[DFT-PBEsol] Ti2SrBaO6 (P4mm), neutral titanium vacancy (V_Ti) (site 1 of 2), 30-site supercell: net spin moment of the cell = 3.989 μB, largest spin moment on one atom = 0.533 μB
[DFT-PBE] AlGaScN3 (Imm2), neutral antisite gallium on the aluminum sublattice (Ga_Al), 30-site supercell: mean outward shift of the defect site's first shell of neighbours = 0.053 Å, largest shift of a host atom = 0.071 Å
[rev-vdW-DF2] SnGeSe2 (Pmn21): lattice constant a = 4.033 Å, lattice constant b = 11.28 Å, lattice constant c = 4.452 Å
[PET-OMAD-S (machine-learned potential)] Zn5CdTe3Se3 (Cm): elastic Debye temperature = 226.9 K
[DFT-PBEsol] Sr3P4 (Fdd2): volume = 25.2 Å³/atom [measured: volume = 25.90 Å³/atom (diffraction)]
[DFT-PBEsol] MoNb (Cmm2), neutral niobium vacancy (V_Nb) (site 1 of 3), 24-site supercell: density of states within about 0.4 eV of the Fermi level = 0.770 states/eV per atom
[DFT-r2SCAN] Ga3PAsSb (P3m1), (11-20) face, slab thickness = 4.0 Å: ionization potential = 5.43 eV
[DFT-PBE] GaInPSb (P3m1), (11-20) face, slab thickness = 4.2 Å: electron affinity = 3.67 eV